WC gives O4 Ta1 Y1 (space group I-4m2) (remark: doubtful) a mean electron mass of 0.48 electron masses. PET-MAD-S 1.6 (machine-learned potential) predicts that Mg1 O2 Sn1 (space group Imma) (Imm2 configuration) has a volume of 17.9 Å³ per atom. PBEsol gives La2 O6 Sc1 Y1 (space group P21/c) a lowest optical phonon at the zone centre (negative if imaginary) of 84.63 cm⁻¹. PBEsol predicts that Cu3Au-type MnPt3 (opposite spins on successive (001) layers) has a lattice constant a of 3.875 Å, a density of 18.27 g/cm³ and a mean distance to the nearest neighbour of 2.737 Å. Measurements on MnPt3 (Pm-3m) find a = 3.897 Å (diffraction). MACE-MPA-0 (machine-learned potential) gives Cl2 La2 Mn1 N2 (space group I4/mmm) (remark: doubtful: it relaxed to a cell whose proportions differ from the given one's by over 8%) a volume of 19.5 Å³ per atom. PBE+D3(BJ) predicts that O2 P2 Pb2 Zn3 (space group I4/mmm) (-3.6% strain applied along the [100] axis) has a volume of 16.3 Å³ per atom. PBEsol gives Al1 Cr3 N1 (space group Pm-3m) a bulk modulus of 257 GPa. PBE predicts that O5 Ta1 V1 (space group P21/m) (+1% (100) biaxial strain) has an energy relative to the unstrained cell of 2.956 meV/atom and a mean in-plane stress, positive in tension of 3.801 GPa. MACE-MPA-0 (machine-learned potential) predicts that HfZrO4 (space group P21/c) has an energy relative to the C2/m structure of -42.06 meV/atom. MS2 gives ScGe2SbTe5 (space group P3m1) a calculated smallest direct gap of 0.458 eV. PET-OMAD-S (machine-learned potential) gives Ge3 N8 Si3 (space group P-6) an energy of formation of -0.72 eV per atom. PBEsol predicts that Co5 Fe4 Pt1 (space group Cmmm) has a volume of 11.5 Å³ per atom. PBE predicts that InGa5P3As3 (space group P3m1) (at 1.5 GPa) has a mean electron mass of 0.05 electron masses. PBEsol predicts that Hf1 N4 Ti3 (space group Cmmm) has a density of states within about 0.2 eV of the Fermi level of 0.400 states/eV per atom. PBE predicts that B1 P1 (space group F-43m) (in the unit cell of BAs) (remark: without LO-TO splitting) has a top optical phonon of 669 cm⁻¹. In the lab, unstrained B1 P1 (zinc blende, F-43m) shows a highest zone-centre phonon of 794 cm⁻¹ (300 K, Raman scattering). PBEsol gives LaCu (space group Pm-3m) an energy of formation of -0.07 eV per atom.